CuAu-ordered GaP0.5As0.5 [#115] by r²SCANh -> calculated band gap 2.0 eV; vs expt.: GaP0.5As0.5 (alloy, F-43m): band gap 2.0 eV (300 K)